Calculated properties

At the r2SCAN meta-GGA level, rhombohedral Na3Ce3TiS8 (R-3m, #166) shows a volume of 24.9 Å³ per atom.

According to r2SCAN meta-GGA, monoclinic La3CuGe (C2/m, #12) has a volume of 29.3 Å³ per atom.

According to r2SCAN meta-GGA, rhombohedral InAs3 (R-3m, #166) has a volume of 23.5 Å³ per atom.

Experimentally, IrSe2 (Pnma) has a volume of 19.35 Å³/atom (diffraction). At the r2SCAN meta-GGA level, monoclinic IrSe2 (C2/m, #12) shows a volume of 19.5 Å³ per atom.

According to r2SCAN+rVV10, orthorhombic FrAg2Br3 (Cmcm, #63) has a volume of 33.1 Å³ per atom.

According to r2SCAN meta-GGA, tetragonal Pt9Zn2Sb (P4/mmm, #123) has a volume of 15.4 Å³ per atom.

According to r2SCAN meta-GGA, tetragonal Ir3Pt (P4/mmm, #123) has a volume of 14.5 Å³ per atom.

As measured, C4H17N8O4PS2 (P-1) has a volume of 9.70 Å³/atom (295 K, diffraction). According to r2SCAN+rVV10, triclinic C4H17N8O4PS2 (P-1, #2) has a volume of 9.2 Å³ per atom.

According to r2SCAN meta-GGA, tetragonal LaPd4Ga8 (I4/mmm, #139) has a volume of 16.7 Å³ per atom.

At the r2SCAN meta-GGA level, hexagonal Sc6FeAl2 (P-62m, #189) shows a volume of 21.2 Å³ per atom.

At the r2SCAN+rVV10 level, Ba5Zn3 (P4/mmm) shows a volume of 40.0 Å³ per atom.

At the r2SCAN meta-GGA level, tetragonal Hf2AuAl2 (P4/mbm, #127) shows a volume of 18.2 Å³ per atom.